| formula | symmetry | system | lab value | functional | remark | maximum zone-center phonon frequency (no LO-TO splitting) [cm^-1] |
|---|---|---|---|---|---|---|
| Ba2ZnMoO6 | Fm-3m | - | highest zone-centre phonon 785 cm⁻¹ (powder, Raman) | PBEsol | without LO-TO splitting | 776 |
| Ga$_2$AlN$_3$ | P3m1 | - | - | PBEsol | without LO-TO splitting | 746 |
| BiTeCl | P6$_3$mc | +0.75% uniaxial strain along [0001] | - | MACE-MPA-0+D3(BJ) (machine-learned potential) | without LO-TO splitting | 213 |
| Mn$_2$Ir$_3$Au$_3$ | P$\bar{4}$m2 | - | - | MACE-MPA-0 (machine-learned potential) | without LO-TO splitting | 209 |
| LiIn$_2$ | P$\bar{3}$m1 | - | - | r2SCAN | without LO-TO splitting | 312 |
| La$_2$NbVO$_8$ | I$\bar{4}$ | - | - | SevenNet-0 (machine-learned potential) | without LO-TO splitting | 800 |
| hexagonal WSi$_2$ | - | +2.4% biaxial strain in the (0001) plane | WSi2 (I4/mmm): highest zone-centre phonon 450 cm⁻¹ (film, Raman scattering) | PBE | without LO-TO splitting | 411 |
| α-quartz SiO$_2$ | - | +2.4% uniaxial strain along [0001] | unstrained SiO2 (P3221): highest zone-centre phonon 1157 cm⁻¹ (1.5 K, infrared reflectivity fit) | PBEsol | without LO-TO splitting | 1148 |
| RbAu$_5$ | P6/mmm | - | - | LDA | without LO-TO splitting | 182 |
| TiNF | F-43m | on the lattice of ZrNF | - | PBEsol | without LO-TO splitting | 401 |
| AlBNAs | P-6m2 | - | - | LDA | without LO-TO splitting | 970 |
| InGa2Sb3 | P3m1 | - | - | PET-OMat-S (machine-learned potential) | without LO-TO splitting | 201 |